First-principles data

Compound, Symmetry, System, Method, Mean atomic volume [Å³/atom], measured
Ni3Ag6Sn2Bi, P3m1, -, PET-OMat-S (machine-learned potential), 18.0, -
PdSe, P6_3mc, -, LDA, 20.6, "PdSe (P42/mbc): volume 19.50 Å³/atom (153 K, diffraction)"
CaNiN, P4/mmm, uniaxially strained by +0.8% along [001], r²SCAN, 15.0, unstrained CaNiN (P42/mmc): volume 14.98 Å³/atom (diffraction)
SnPb5SeTe5, Pm, -, PBEsol, 32.2, -